PET-OMat-S (machine-learned potential) predicts that NbTa3Si4 (niobium tantalum silicide) in Pmm2 (remark: without LO-TO splitting) has an ω_max(Γ) of 392 1/cm.
r2SCAN+D4 gives GaN in P-6m2 a Fermi-level density of states of 0.186 states/eV per atom, a mean carrier speed at the Fermi energy of 5.035 10⁵ m/s and an energy relative to wurtzite of 1007 meV atom⁻¹.
r2SCAN+D3(BJ) gives Al6Te2Se3S in Cm a hole effective mass (harmonic mean over directions) of 0.516 mₑ.
LDA (VWN) predicts that Co4BC in I422 (spins ferromagnetic) has a magnetic moment per atom of 0.53 μB per atom.
DFT (PBE) predicts that Fe4N in Pm-3m (+0.5% uniaxial strain along [001]) has a DOS within ~0.2 eV of EF of 0.868 states/eV per atom, a spin polarization near the Fermi level of -66.80 % and a maximum local spin moment of 2.944 μB. Experiment gives unstrained Fe4N (Pm-3m) an ordered moment of 3 μB (for Fe, corner site, approximate).
HSE06@PBE predicts that Sn2LaTaO6 in C2/m has a theoretical minimum direct band gap of 3.017 eV.
PET-OMat-S (machine-learned potential) predicts that RuPt5GeSi5 in Pm has a frequency of the lowest Γ-point optical mode (negative values denote imaginary frequencies) of 51.02 1/cm.
TPSS predicts that Laves phase KBi2 has an atomic volume of 36.6 Å³ per atom.
SevenNet-l3i5 (machine-learned potential) predicts that InGaN2 (indium gallium nitride) in P3m1 ((0001) in-plane biaxial strain of +1%) (remark: without LO-TO splitting) has an ω_max(Γ) of 604 1/cm.
DFT (PBEsol) predicts that a free-standing 2D crystal of Ga2TeSe (ε = +4.5% along the shortest lattice translation, zero transverse strain) (remark: doubtful) has an IP of 5.74 eV.
HSE06@PBE gives RbLaHfZrO6 in Cm (+4.5% shear strain between [010] and [001]) a theoretical electronic band gap of 5.20 eV.
rSCAN predicts that CaF2-type CoSi2 (under biaxial strain of -3% in the (001) plane, other dimensions fixed) has a DOS within ~0.2 eV of EF of 0.303 states/eV per atom and a mean carrier speed at the Fermi energy of 8.206 10⁵ m/s.
DFT (r2SCAN) gives ZrGeSi2O8 in P3 (at 8 GPa) an atomic volume of 15.6 Å³ per atom.
DFT (PBE) predicts that GaVC2 (gallium vanadium carbide) in P3m1 (remark: doubtful) has a formation enthalpy of 0.48 eV/atom.
MACE-MPA-0 (machine-learned potential) predicts that CrMoN2 (chromium molybdenum nitride) in P-3m1 (remark: without LO-TO splitting) has an ω_max(Γ) of 593 1/cm.
DFT (PBEsol) predicts that Pb3ZrTi2O9 (lead zirconium titanium oxide) in P4/mmm has a lattice parameter along the a axis of 4.017 angstrom, a c-axis lattice parameter of 11.93 angstrom, a mass density of 8.220 g cm⁻³ and a mean nearest-neighbor separation of 2.127 angstrom.
DFT (PBE) predicts that rock-salt HfN in Fm-3m has an atomic volume of 11.7 Å³ per atom. Experimentally, it has a volume of 11.53 Å³/atom (diffraction).
DFT (PBEsol) predicts that Al2B2SbP3 in Fmm2 has an atomic volume of 17.3 Å³ per atom.
EAM (force field) predicts that B2 CoFe in Pm-3m ((001) in-plane biaxial strain of -3%) has a strain energy per atom of 7.772 meV atom⁻¹ and an average in-plane normal stress (+ tensile, − compressive) of -3.416 GPa.
DFT (PBEsol) predicts that beta-SiC ((001) in-plane biaxial strain of -0.5%) has a static dielectric constant κ of 10.4. Experiment gives unstrained SiC (3C, F-43m) a static permittivity of 10.
DFT (PBEsol) predicts that the Co-Pd-Au-Cu compound CoPd2Au2Cu in Pm ((001) in-plane biaxial strain of -2%) has a magnetic moment per atom of 0.38 μB per atom.
RPBE predicts that In2PSb in P3m1 (uniaxial [0001] strain of +1.5%) has a strain energy per atom of 1.623 meV atom⁻¹ and a σ (uniaxial, tension positive) of 1.214 GPa.
r2SCAN+D3(BJ) gives Ta3NbO10 (tantalum niobium oxide) in Pm a formation enthalpy of -3.02 eV/atom.
GW (G₀W₀@PBEsol) predicts that KLiSnN2 (potassium lithium tin nitride) in P-4m2 ((100) in-plane biaxial strain of +1%) has a theoretical minimum direct band gap of 1.317 eV.
WC predicts that Cs2PdI6 (cesium palladium iodide) in Fm-3m (lattice fixed to that of Rb2PdI6) has a bulk modulus B of 20 GPa.
MACE-MPA-0 (machine-learned potential) predicts that PdNiGeSi in Pm has a formation enthalpy of -0.45 eV/atom.
DFT (r2SCAN) gives B3P2As in I-4m2 (-0.5% uniaxial strain along [100]) a c-axis lattice parameter of 13.87 angstrom, a mass density of 3.825 g cm⁻³, a mean nearest-neighbor separation of 1.982 angstrom, a shortest As nearest-neighbour distance of 2.040 angstrom, a d_max from As to its first coordination shell of 2.044 angstrom and a mean transverse strain ε_trans of 0.056 %.
DFT (r2SCAN) predicts that Ge2HfNbO6 in I4mm (at 6 GPa) has an atomic volume of 12.8 Å³ per atom.
DFT (PBEsol) predicts that delafossite CuInO2 in R-3m has a mass density of 6.380 g cm⁻³, a mean nearest-neighbor separation of 1.915 angstrom, a lattice parameter along the a axis of 3.310 angstrom and a c-axis lattice parameter of 17.31 angstrom. In experiments on CuInO2 (R-3m), a = 3.292, c = 17.388 Å (diffraction).
DFT (PBEsol) predicts that Tl3SbS3 in R3m (uniaxial strain ∥ [11-20]: +2.25%, transverse dimensions constant) (remark: doubtful) has a mean high-frequency relative permittivity of 11.07 and a long-wavelength index of refraction (isotropic average) of 3.327.
PET-OMAD-S (machine-learned potential) predicts that NbW2CN2 in P-6m2 has a bulk modulus B of 347 GPa.
DFT (r2SCAN) predicts that W in Fm-3m has an atomic volume of 16.3 Å³ per atom. Experimentally, W (Im-3m) has a volume of 15.85 Å³/atom (diffraction).